Computed values

Al₅Mo (C2/c), substitutional Y impurity at the Mo site, substitution level 1/6 by DFT (LDA) (remark: doubtful: it includes the strain energy of another functional's geometry) → energy of substitution 1.2 eV
CoNiTiZn(100) surface (I4̄m2), thickness t = 5.8 Å by DFT-PBEsol → electronic density of states near the Fermi level (within about 0.2 eV) 1.033 states/eV per atom
MoReS4 (Cm) by rVV10 → cell volume per atom 18 Å^3/atom
anti-ThCr2Si2-type BiLa₂O₂, substitutional B impurity at the O site, 10% B-doped by DFT-PBEsol → electronic density of states near the Fermi level (within about 0.4 eV) 0.240 states/eV per atom
Ba₆F₂NO₃(010) surface (C2/m), thickness t = 17.6 Å by vdW-DF3-opt2 (remark: doubtful: it includes the strain energy of another functional's geometry) → E_surf 0.5 J/m^2
CuPtTaZn (F4̄3m), substitutional Mn impurity at the Pt site, substitution level 1/8 by DFT-r2SCAN → a-axis length 6.146 angstrom, average bond length at the dopant site (8 nearest neighbors) 2.585 angstrom, ΔV/V (per-atom volumes) -0.961 %
CSi₅ (Cmc2₁), substitutional O impurity at the C site, substitution level 1/6 by DFT-PBEsol → electronic density of states near the Fermi level (within about 0.4 eV) 0.126 states/eV per atom
NbTe₄Zr (P3̄m1), neutral vacancy on the Zr sublattice, calculated in a cell of 24 atoms by DFT-r2SCAN → electronic density of states near the Fermi level (within about 0.4 eV) 0.633 states/eV per atom
As₃GeIr₄La₂ (P4̄m2) by DFT-PBEsol → electronic density of states near the Fermi level (within about 0.4 eV) 0.526 states/eV per atom
Mo6SnSe8 (R-3), Sb substituting for Sn, 1 in 4 by GFN1-xTB (tight binding) → electronic density of states near the Fermi level (within about 0.4 eV) 0.771 states/eV per atom
Ru8PbB9 (R3m), close pair by DFT-PBEsol (remark: doubtful: the cell, or its vacuum, may be too small for this result) → pair interaction energy E_int (negative values indicate attraction) -3.538 eV
CdFr₂Se₂ (Ibam) by DFT-r2SCAN → calculated largest energy gap near the Fermi level 2.062 eV, calculated HOMO-LUMO gap 2.062 eV
AsLi₂SSe₃Tl (Cm) by SCAN0 → cell volume per atom 25 Å^3/atom
AsMgPSi(010) surface (Cc), thickness t = 4.1 Å by SCAN (remark: doubtful: it includes the strain energy of another functional's geometry) → E_surf 0.7 J/m^2
CdInLiSe₃ (Cm) by DFT-PBEsol → direction-averaged hole mass mh (harmonic mean) 0.364 m_0, shear modulus (VRH average) 13.55 GPa, Young's modulus (Voigt–Reuss–Hill average) 36.23 GPa, isotropic Poisson ratio (VRH) 0.337, longitudinal sound speed in the polycrystalline material 3.349 km/s
Ag₇Pd₂ (P3̄1m) by EAM (force field) → shear modulus (VRH average) 34.82 GPa, Young's modulus (Voigt–Reuss–Hill average) 94.49 GPa, c11 170.4 GPa, c12 87.55 GPa, c13 73.87 GPa, c33 178.2 GPa
AuRh₂Zr₂(100) surface (P4/mbm), thickness t = 3.7 Å by DFT-PBEsol → vacuum work function 4.0 eV
AgCu7 (P4/mmm), (110) surface, 7.4 Å film by DFT-PBEsol (remark: doubtful) → electronic density of states near the Fermi level (within about 0.2 eV) 0.386 states/eV per atom
CdRb₂SnTe₄ (I4̄2m) by DFT-PBEsol → Debye characteristic temperature from elastic data 134.8 K
trigonal Cl₆InNa₃ by DFT-HSE06 → formation energy per atom -1.7 eV/atom
Ag₄Au₅(100) surface (I4/mmm), thickness t = 8.6 Å by DFT-r2SCAN → average nearest-neighbor distance 2.820 angstrom, z_max − z_min of the slab's atomic positions 7.266 angstrom, minimum nearest-neighbour distance 2.792 angstrom
NbSb₄V(010) surface (Cm), thickness t = 7.2 Å by vdW-DF2 → vacuum work function 4.4 eV
GaIn₂SSe₂ (P3m1), neutral vacancy on the Ga sublattice (site 1 of 2), calculated in a cell of 36 atoms by HSE06+D3(BJ) → calculated largest energy gap near the Fermi level 0.521 eV, calculated HOMO-LUMO gap 0.000 eV
CdHgMg₂Te₄(112̄0) surface (P3m1), thickness t = 4.6 Å by PET-OMAD-S (machine-learned potential) → E_surf 0.2 J/m^2
Cd₄PdPt₆Y₄Zn (Cm) by DFT-HSE06 (remark: doubtful: it includes the strain energy of another functional's geometry) → mixing energy relative to Y₂Pt₃PdCd₂ and Y₂Pt₃ZnCd₂ in the P3m1 structure -0.970 meV/atom
Au8In (C2/m), (100) surface, 12.9 Å film by DFT-r2SCAN (remark: doubtful) → electronic density of states near the Fermi level (within about 0.2 eV) 0.314 states/eV per atom
Mo₃S₅Se₃Ti (Cm), substitutional Sb impurity at the Mo site (site 3 of 3), substitution level 1/6 by vdW-DF3-opt2 → electronic density of states near the Fermi level (within about 0.4 eV) 0.324 states/eV per atom
I₂O₂Sr₂Zn (C2/m), substitutional Sb impurity at the Zn site, substitution level 1/6 by DFT-HSE06 → calculated largest energy gap near the Fermi level 1.261 eV, calculated HOMO-LUMO gap 1.261 eV, net spin magnetic moment per cell 1 μB, largest single-site spin moment (m_max) 0.163 μB
tetragonal silver indium sulfide, substitutional Ru impurity at the In site, substitution level 1/8 by DFT-HSE06 → calculated largest energy gap near the Fermi level 1.231 eV, calculated HOMO-LUMO gap 0.000 eV [measured: undoped AgInS2 (chalcopyrite, I-42d): band gap = 1.9 eV]
FeP (iron monophosphide) (C2/m) by DFT-PBEsol → K0 220 GPa [measured: FeP (MnP-type orthorhombic, Pnma): bulk modulus = 205 GPa (high-pressure diffraction)]
GaO₈Pt₃ (R3̄m) by optB88-vdW → electronic density of states near the Fermi level (within about 0.4 eV) 0.596 states/eV per atom
Ba4Cd2AsP3 (Cm) by DFT-HSE06 → calculated bandgap energy 1.4 eV